Computed values

With HSE06+D3, we obtain for YBiO₃ (space group #62) a computed Eg^dir of 3.77 eV, a crystal density of 8.40 g/cm^3 and an energy above the lowest-energy combination of other phases of 90 meV/atom. Measurements on YBiO3 (defective fluorite-type cubic, Fm-3m) find a smallest direct gap of 3.6 eV (film, spectroscopic ellipsometry and optical transmission).